Computed values

WC run on Mg3Zn2O5 (magnesium zinc oxide) in #139, (110) slab, 6.4 Å thin film (remark: doubtful: it includes the strain energy of another functional's geometry) finished: E_surf = 1.07 J/m^2
DFT (PBEsol) run on TiMoN2 in P-3m1 finished: density of states within about 0.4 eV of the Fermi energy = 0.330 states/eV per atom
rev-vdW-DF2 run on WN (tungsten nitride) in #186, (10-10) slab, 7.6 Å thin film finished: E_surf = 1.72 J/m^2
DFT (PBEsol) run on FeNiB2 (iron nickel boride) in #26, S_B (site 1 of 2), dopant: S, 25% finished: density of states within about 0.4 eV of the Fermi energy = 0.637 states/eV per atom, degree of spin polarisation around EF = -35.40 %, total spin magnetic moment of the cell = 2.721 μ_B, maximum atom-resolved spin moment = 1.440 μ_B
PBE0 run on PbCdI4 (lead cadmium iodide) in #156 finished: calculated widest DOS gap near the Fermi level EF = 3.352 eV, calculated electronic gap between occupied and empty levels = 3.352 eV
DFT (PBEsol) run on Hf2MoWO10 (hafnium molybdenum tungsten oxide) in #6 (remark: doubtful: the cell and its end members may not have kept one structure) finished: ΔH_mix relative to HfWO5 (Pmc21) and HfMoO5 (Pmc21) = 0.556 meV/atom
DFT (PBE) run on SnSi3Ge4 in #160, Ga_Si (site 1 of 3), 1 in every 12 substituted finished: a = 4.057 Å, c lattice constant = 40.33 Å, mean dopant-site bond length (CN = 4) = 2.464 Å, atomic volume change ΔΩ/Ω0 = 0.225 %
SCAN run on BiSbSeTe2 in P21/m, sheet, 2 layers finished: E_vac − E_CBM = 4.47 eV
DFT (PBEsol) run on InGaN2 (indium gallium nitride) in #156, C_N (site 3 of 6), 1 in every 18 substituted finished: substitution energy E_sub = 3.40 eV
MACE-MPA-0 (machine-learned potential) run on Pb2Sn4Se3Te3 in #10, Te_Pb (q = 0) (next to 2 Se and 4 Te), 24-atom cell, μi = μi(pure element) finished: formation energy = 1.39 eV
DFT (PBEsol) run on Ga3As2Sb in Imm2, (010) surface, 12.3 Å film finished: ionization potential = 4.60 eV
DFT (PBEsol) run on Rb2CaH4 in I4/mmm, (001) surface, 21.9 Å film finished: film thickness (nucleus to nucleus) = 19.18 Å, separation of the closest pair of atoms = 2.220 Å
DFT (PBE) run on Fe-Ni compound Fe2Ni3, (100)-oriented film, ~7 Å thick ({211} of the parent cubic lattice), outermost Fe replaced by Pd finished: workfunction = 4.69 eV
r2SCAN+SOC run on Zr2NbC2N in #164, W_Nb, 1 in every 4 substituted finished: density of states within about 0.4 eV of the Fermi energy = 0.248 states/eV per atom
DFT (PBE) run on NaAuO2 (sodium gold oxide) in #12, (100) slab, 11.9 Å thin film finished: ionization potential = 5.54 eV
DFT (LDA) run on CdP2 (cadmium phosphide) in #98 finished: atomic volume = 21.3 Å^3/atom [observed: CdP2 (Pna21): volume = 23.07 Å³/atom (diffraction)]